Calculated properties

When InGa5Te3Se3 (Cm, monoclinic) is calculated with HLE17, the electron band mass is 0.33 m0. When Cu2Al2SSe3 (C2, monoclinic) is calculated with PET-OMAD-S+D3(BJ) (machine-learned potential), the lowest q = 0 optical phonon frequency ν_opt (minus sign if imaginary) is 52.50 cm-1. We ran PBEsol on TiFeCoSi (F-43m, cubic) (+0.75% equibiaxial strain in (001)) and found that its average DOS within approximately ±0.2 eV of the Fermi level is 0.500 states/eV per atom, its Fermi-surface average of vF is 2.172 10⁵ m/s, its spin polarisation near the Fermi level is 94.55 %, its maximum atom-resolved spin moment is 0.585 Bohr magnetons, its energy difference ΔE with respect to the unstrained lattice is 1.194 meV/atom and its average in-plane stress (tensile positive) is 2.160 GPa. When SnS2 (Fd-3m, cubic) (+5.4% shear deformation between [001] and [110]) is calculated with LDA (remark: doubtful), the orientationally averaged electronic relative permittivity εr,∞ is 7.247 and the long-wavelength index of refraction (isotropic average) is 2.692. In the lab, unstrained SnS2 (P-3m1) shows an electronic permittivity of 7.6 (in the basal plane, infrared reflectivity) and a refractive index of 2.16 (at 589 nm, least principal value). We ran PBEsol on AgVF6 (C2/m, monoclinic) (remark: doubtful) and found that its ε(0) is 8. When NbN (Pm-3m) is calculated with AM05, the average DOS within approximately ±0.4 eV of the Fermi level is 0.708 states/eV per atom. We ran PBEsol on MgCd3S4 (P3m1) (+3% uniaxial strain along [0001]) and found that its ε(0) is 9. When InCu (Pmma, orthorhombic) is calculated with HSE06, the calculated band gap is 0.0 eV. We ran rev-vdW-DF2 on CdCN2 (I-4m2, tetragonal) and found that its V/N is 17 A^3/atom. Experiment gives CdCN2 (R-3m) a volume of 13.10 Å³/atom (diffraction). We ran rVV10 on Ca2Ga2In (Immm, orthorhombic) and found that its calculated band gap is 0.0 eV. When Ba2WO5 (Pnma, orthorhombic) (ε_[100] = +3.6%, uniaxial) is calculated with CHGNet 0.3.0+D3(BJ) (machine-learned potential), the V/N is 16 A^3/atom. We ran LDA on Y4InGa3Se2 (Pm, monoclinic) and found that its average DOS within approximately ±0.4 eV of the Fermi level is 0.249 states/eV per atom. We ran PET-MAD-S 1.6 (machine-learned potential) on Nb2ZnGa5 (Cmmm) and found that its lowest q = 0 optical phonon frequency ν_opt (minus sign if imaginary) is 75.01 cm-1. When Ta3CuZn2 (P4/mmm) is calculated with PBEsol, the K0 is 182 GPa. When TiPtIn (P63/mmc) is calculated with PBEsol+DMFT, the maximum PM-phase persistent d-shell moment is 0.277 Bohr magnetons, the maximum equal-time d-shell moment is 1.648 Bohr magnetons and the quasiparticle mass enhancement 1/Z is 1.248. When AlGaTe3 (Cc, monoclinic) is calculated with HSE12s, the V/N is 32 A^3/atom. We ran PBEsol on In4NAs2P (R3m) and found that its elastic constant C33 is 127.8 GPa, its elastic constant C44 is 23.95 GPa, its Poisson's ratio (Hill) is 0.329, its estimated Vickers hardness (empirical correlation) is 3.855 GPa, its longitudinal sound velocity vl (polycrystalline) is 4.216 km s⁻¹ and its speed of sound (shear waves, polycrystal) is 2.128 km s⁻¹. We ran r2SCAN on GePb3SiC4Sn (P1, triclinic) and found that its average distance between Pb and its 3 nearest neighbours is 2.336 Å. When LiVPtZn (F-43m, cubic) is calculated with PBEsol, the V/N is 13 A^3/atom. We ran HSE06 on SnGe3SSe3 (R3m, rhombohedral) (remark: doubtful: it includes the strain energy of another functional's geometry) and found that its ΔEf is -0.2 eV atom⁻¹. We ran PBEsol on Sc3GaN (Pm-3m, cubic) and found that its K0 is 120 GPa. When Na2CdZn3AlGaSe8 (P1, triclinic) is calculated with r2SCAN, the lowest q = 0 optical phonon frequency ν_opt (minus sign if imaginary) is 42.96 cm-1. We ran r2SCAN on Ge5C3 (Cm, monoclinic) (+2% equibiaxial strain in (001), other strain components zero) and found that its lowest q = 0 optical phonon frequency ν_opt (minus sign if imaginary) is 83.82 cm-1. We ran PET-OMAD-S (machine-learned potential) on Zr2TaSe4Te2 (C2/m, monoclinic) and found that its highest zone-center phonon frequency of the computed cell is 250.4 cm-1. When beta-BaHfP2O8 is calculated with MACE-MPA-0 (machine-learned potential), the V/N is 16 A^3/atom. When MgPt6Ag (Fm-3m, cubic) is calculated with HSE06, the ΔEf is -0.3 eV atom⁻¹. We ran MACE-MPA-0 (machine-learned potential) on PtLi2Cu4 (I4/mmm, tetragonal) and found that its GH is 38.05 GPa, its Young's modulus E in the Hill approximation is 99.52 GPa, its elastic constant C11 is 160.5 GPa, its elastic constant C12 is 35.30 GPa, its elastic constant C13 is 65.80 GPa and its elastic constant C33 is 121.8 GPa. When PtAg3 (Pm-3m, cubic) (ε_[001] = +2%, uniaxial) is calculated with WC, the V/N is 16 A^3/atom. When ZrTiN2 (P-3m1) is calculated with PET-OMat-S (machine-learned potential), the ΔEf is -1.7 eV atom⁻¹. We ran PBEsol on Zr3HfN4 (Pmm2, orthorhombic) and found that its V/N is 12 A^3/atom. We ran r²SCAN+rVV10 on In4Al2PSb5 (P3m1, trigonal) (in the In4Al2PAs5 lattice) (remark: doubtful: the gap is so narrow that the bands may be crossed or inverted) and found that its calculated lowest direct band-gap energy E_dir is 0.020 eV. We ran PBEsol on TaNb2 (Fd-3m, cubic) and found that its K0 is 194 GPa.